Computed values

compound; symmetry; method; cell volume per atom [Å3/atom]; observed
Zn₁₅GeSe₁₆; I4̄3m; HSE06; 23.7; -
BeIr₂SrB; Fdd2; PBEsol; 15.9; -
V₂O₅·3H₂O; C2; r²SCAN+rVV10; 11.2; -
Ti8Al2Pb3N4; Pm; r2SCAN; 15.0; -
Ga₂Pd₃La₂; Cmcm; r2SCAN; 21.2; -
Sc5Zr10HgB28Bi; P3m1; r2SCAN; 11.2; -
Na2ZnTiSe4; I-42m; r²SCAN+rVV10; 22.7; -
Th₃La₅Ge₆; Amm2; r2SCAN; 27.7; -
HfN; P63/mmc; PBEsol; 11.6; HfN (Fm-3m): volume 11.53 Å³/atom (diffraction)
AlAu₂BaCs; Cmcm; r2SCAN; 39.4; -
Pb2HfO6; Pbcn; r²SCAN+rVV10; 13.1; -
SnCd₇BeSi₇As₁₂P₄; P1; B3LYP; 24.1; -